Task: estimate the DFT-PBE result for Nb3N5 (Cmcm, no. 63) (+3.6% strain applied along the [100] axis).
Answer: theoretical smallest direct gap 0.994 eV

Q: What does HSE06@PBE give for ordered MoS0.25Se1.75 (Pm, no. 6) (under biaxial strain of +1.5% in the (001) plane)?
A: The theoretical smallest direct gap is 1.574 eV.

As measured, BAs (zinc blende, F-43m) has a smallest direct gap of 4.12 eV (300 K, spectroscopic ellipsometry).
Task: estimate the GW (G0W0@PBEsol) result for wurtzite BAs (P63mc, no. 186).
Answer: theoretical smallest direct gap 2.929 eV

Q: What does DFT (r2SCAN) give for ordered ZnTe0.5S0.5 (P-4m2, no. 115)?
A: The theoretical smallest direct gap is 1.420 eV.

Q: What does GW (G0W0@PBE) give for NaZnCO3F (P-6m2, no. 187)?
A: The theoretical smallest direct gap is 4.556 eV.

Task: estimate the DFT-PBEsol result for YAl2N3 (Immm, no. 71) (in the unit cell of YSc2N3).
Answer: theoretical smallest direct gap 1.092 eV

Q: What does DFT-PBEsol give for Li4AsF (R-3m, no. 166)?
A: The theoretical smallest direct gap is 1.345 eV.

Task: estimate the PBE0@PBE result for Te2GeO6 (P21/c, no. 14) (+3% strain applied along the [001] axis).
Answer: theoretical smallest direct gap 6.113 eV

Task: estimate the HSE06@PBE result for GeSi5 (P3m1) (+1.5% biaxial strain in the (0001) plane).
Answer: theoretical smallest direct gap 1.744 eV

Q: What does DFT (LDA) give for HgZn2S2Se (P3m1, no. 156)?
A: The theoretical smallest direct gap is 0.479 eV.

Experimentally, unstrained ZnS (sphalerite, F-43m) has a band gap of 3.6 eV (at Γ).
Task: estimate the hybrid DFT (HSE06) result for zinc-blende ZnS (F-43m) (+2% biaxial strain in the (111) plane).
Answer: theoretical smallest direct gap 2.685 eV

Task: estimate the HSE06@PBE result for GeSi5N8 (Pm) (-4.5% biaxial strain in the (001) plane).
Answer: theoretical smallest direct gap 5.612 eV